DFT results

cubic barium difluoride (Fm-3m, cubic); DD-r²SCANH with spin-orbit coupling; computed band gap: 11.7 eV; vs measured: band gap 10.5 eV